Simulation summary

Al5InAs6 (space group P3m1), [1-100], [11-20] shear strain component = +3.6% by PBEsol → me* 0.33 mₑ
ordered Hg0.5Zn0.5S (space group P63mc) by PBE → me* 0.06 mₑ
InGaZnO4 (space group R3m), +1.5% biaxial strain in the (0001) plane, other dimensions held by r2SCAN → me* 0.20 mₑ; vs measured: unstrained InGaZnO4 (R-3m): electron mass = 0.2 m_e (Seebeck coefficient against carrier density)
YLa3O6 (space group P3m1) by LAK → me* 1.22 mₑ
Ruddlesden–Popper Nb2SrLi2O7 (space group I4/mmm) by PBEsol (remark: doubtful: the differences between the cells may be largely numerical noise or rounding) → me* 0.41 mₑ
orthorhombic MnCu2GeS4, [001], [100] shear strain component = +3% by PBE (remark: doubtful: the gap is so narrow that the bands may be inverted) → me* 1.40 mₑ
SiPS3, two-dimensional structure by PBE (remark: doubtful) → me* 1.21 mₑ
ordered Zr0.5Hf0.5O2 (space group Pmmn) by LDA → me* 0.84 mₑ
CuRb5Se3 (space group P-62m) by PBEsol → me* 0.22 mₑ
ordered CuIn0.5Ga0.5O2 (space group P-3m1), ε_[0001] = +2%, uniaxial by PBE (remark: doubtful: the gap is so narrow that the bands may be inverted) → me* 0.43 mₑ
orthorhombic SnSrO3 (space group Pnma) by GLLB-SC → me* 0.36 mₑ
SnGeSSe (space group Pm), +3% biaxial strain in the (001) plane by LDA (remark: doubtful) → me* 0.26 mₑ
MnCaLi3P3 (space group R-3) by r2SCAN → me* 1.17 mₑ
CsLuTi2O6 (space group Amm2), at 3 GPa by PBEsol → me* 1.67 mₑ
Si2GeO6 (space group C2), ε_[010] = +0.5%, uniaxial by PBE → me* 0.55 mₑ
GaScO3 (space group R3c), on the lattice of GaAlO3 by AM05 (remark: doubtful) → me* 2.43 mₑ